Simulation summary

compound  space group  case  method  remark  result  experimental value
Ga4P3As  Amm2  at 6 GPa  r²SCAN  -  lowest zone-centre optic mode frequency (negative when imaginary) 66.45 cm⁻¹  -
ordered MoS0.5Se1.5  #156  -  GFN1-xTB (tight binding)  doubtful: it relaxed to a cell whose proportions differ from the given one's by over 8%  calculated E_g 0.80 eV  -
ordered In0.25Sc0.5Al0.25N  #119  -  GGA-PBE  -  formation energy -1.04 eV per atom  -
BiAsSTe2  #160  -  PBE+D3(BJ)  -  formation energy -0.18 eV per atom  -
WS3 (tungsten trisulfide)  #191  at 6 GPa  r²SCAN  -  near-Fermi-level density of states (DOS, window half-width ≈ 0.4 eV) 0.486 states/eV per atom  -
MoZr2C2N  #156  -  TPSS  -  near-Fermi-level density of states (DOS, window half-width ≈ 0.2 eV) 0.366 states/eV per atom  -
NbWMo2Se8  #156  at 6 GPa  PBE+D3(BJ)  -  volume per atom 18.4 Å³/atom  -
HgMg2SeTe2  #156  under biaxial strain of +2.4% in the (0001) plane  HSE06@PBE  -  calculated lowest direct bandgap 1.130 eV  -
Ti3O5 (trititanium pentoxide)  #12  (100) in-plane biaxial strain of +1%, no out-of-plane cell relaxation  SCAN  -  near-Fermi-level density of states (DOS, window half-width ≈ 0.4 eV) 0.407 states/eV per atom  -
CuNbO3  #161  -  HSE03  -  calculated E_g 1.77 eV  CuNbO3 (monoclinic, C2/m): band gap = 2.0 eV
KO3Br  R3m  +1.6% uniaxial strain along [1-100]  GGA-PBE  -  volume per atom 18.7 Å³/atom  unstrained KO3Br (R3m): volume = 16.95 Å³/atom (diffraction)
SnSeTe  #164  -  PBE+D3(BJ)  -  near-Fermi-level density of states (DOS, window half-width ≈ 0.2 eV) 0.461 states/eV per atom  -
ordered In0.4Ga0.2Al0.4P  #160  +2.4% uniaxial strain parallel to [1-100]  r²SCAN+rVV10  -  calculated E_g 1.32 eV  -
Ta2O5  Cmmm  +3% biaxial strain in the (001) plane  RPBE  doubtful  m_e* 0.42 mₑ  -
ordered Hg0.5Cd0.5Te  #115  with the lattice vectors of HgZnTe2  GGA-PBE  doubtful: the gap is so narrow that the bands may be crossed or inverted  calculated lowest direct bandgap 0.059 eV  -
ordered In0.75Sc0.25N  #7  -  r²SCAN  -  average Sc-site bond length (4 nearest neighbors) 2.111 Å  -